First-principles data

Crystal & Symmetry & experiment & Method & Remark & Result \\
\hline
GdN & Fm-3m & formation enthalpy -1.72 eV/atom (rock salt) & GGA-PBEsol & - & ΔH_f -1.7 eV per atom \\
EuPd2Si2 & I4/mmm & - & r²SCAN+D3 & in its own antiferromagnetic order & net spin moment 0.0 μ_B/atom \\
sanmartinite (ZnWO4) & - & - & r²SCAN & - & speed of sound for longitudinal waves 5.44 km/s; speed of sound (shear) 2.64 km/s; T_D 394 K \\
NaFeO2 & Pna21 & a = 5.672, b = 7.136, c = 5.377 Å (diffraction, on the paper's own axes) & GGA-PBE & - & cell parameter a 5.729 Å; b 7.072 Å; unit-cell parameter c 5.459 Å \\
Eu3In2P4 & Pnnm & band gap 0.5 eV (approximate, from ln rho = Eg/2kT fit over 130-300 K, resistivity vs temperature) & HSE06+D3 & - & calculated direct gap E_g^dir 0.23 eV \\
pyrite-type RhSe2 & Pa-3 & volume 17.84 Å³/atom (diffraction) & revPBE & - & volume per atom 19 Å^3/atom \\
Ba2YInTe5 & Cmc21 & band gap 1.36 eV (powder, diffuse reflectance) & HSE & - & calculated energy gap 1.5 eV \\
skutterudite CeFe4P12 & - & - & LAK & - & ΔH_f -0.3 eV per atom \\